Compound  Symmetry  System  Theory  Result  experiment
tetragonal V₃Cr₂  I4/mmm, #139  (105) face, slab: large  BEEF-vdW, on RPBE's structures  BEEF-vdW hydrogen adsorption energy E_ads -0.89 eV  -
trigonal Ga₂Al₄O₉  P3̄c1, #165  (0001) face  r²SCAN  surface energy per unit area 1.5 J/m²  -
tetragonal Ta₅W₃  P4/mmm, #123  (214) face  r²SCAN  electron work function 4.0 eV  -
monoclinic GaZr₆N₃  P2₁/m, #11  -  r²SCAN  bulk modulus B 155 GPa  -
trigonal Rb₂PtC₂  P3̄m1, #164  -  an optimally tuned hybrid (PBE-based)  SR exact-exchange weight from optimal tuning 30.5 %; spread of the WF selected for tuning 1.91 Å²  -
tetragonal ZrMoO₄  I4₁/amd, #141  -  HSEsol  maximum on-site magnetic moment 1.24 μ_B; magnetization 0.00 T; FM stabilisation energy against the most favourable competing order -3 meV per magnetic atom  -
hexagonal Ta₁₆AlC₈As₇  P6̄m2, #187  -  r²SCAN  G 135 GPa; E 337 GPa  -
Hf2Sb3Te  Pnnm  (310) surface  r2SCAN+rVV10  electron work function 4.3 eV  -
monoclinic Li₂Mg  C2/m, #12  -  r2SCAN+rVV10  bulk modulus B 21 GPa  -
AgCuS  Pnma  -  r²SCAN  theoretical density 6.33 g/cm³; energy above the convex hull of competing phases 17 meV/atom; cohesive energy E_c 3.42 eV atom⁻¹  AgCuS (stromeyerite, Cmcm): density 6.26 g/cm³
fcc Li  -  (331) face  r²SCAN  surface energy per unit area 0.5 J/m²  -
tetragonal Hg₄MnAl₂Te₈  I4̄m2, #119  -  r2SCAN+rVV10  maximum on-site magnetic moment 4.36 μ_B; magnetization 0.00 T; FM stabilisation energy against the most favourable competing order -13 meV per magnetic atom  -
orthorhombic Sc₃Bi₂S  Immm, #71  -  GGA-PBEsol  theoretical density 7.03 g/cm³; energy above the convex hull of competing phases 93 meV/atom; N(E_F) 0.44 per eV per atom  -
Ba3NiNb2O9  P-3m1  -  r²SCAN  maximum on-site magnetic moment 1.68 μ_B; magnetization 0.00 T; FM stabilisation energy against the most favourable competing order -3 meV per magnetic atom  ordered moment 1.81 μB (for Ni, 2 K, neutron powder diffraction), saturation moment per atom 0.1467 μB (polycrystal, in a saturating field, 1.4 K, high-field DC magnetization)
Zn₂SiO₄ phase IV  -  Cuᵢ  r2SCAN, against HSE06's band edges  energy separation between the deepest defect level and the nearest band edge 1.52 eV  -
tetragonal RbCu₄Se₃  P4/mmm, #123  (103) face  r²SCAN  surface energy per unit area 0.3 J/m²  -
Ta3MnPt12  Im-3m  -  r²SCAN  G 112 GPa; E 296 GPa  -
monoclinic Cu₂NiO₄  C2/c, #15  (111̄) face  r²SCAN  surface energy per unit area 1.1 J/m²  -
Cd(OH)Cl  P63mc  -  r2SCAN+rVV10  formation energy per atom -1.3 eV atom⁻¹  formation enthalpy -119 kcal/mol (298 K)
monoclinic Ba₂SiTe₄  P2₁/m, #11  (011) face  r2SCAN+rVV10  surface energy per unit area 0.3 J/m²  -
YIn3S6  P21/m  -  r²SCAN  r2SCAN high-frequency relative permittivity 7.60  -
HfNb2Mo  F-43m  -  r²SCAN  magnetization M 0.0 Bohr magnetons per atom  -
cubic BaSrBiInO₆  F4̄3m, #216  -  r²SCAN  magnetization M 0.0 Bohr magnetons per atom  -
Zr4AgIn3  I4/mmm  -  r²SCAN  formation energy per atom -0.3 eV atom⁻¹  -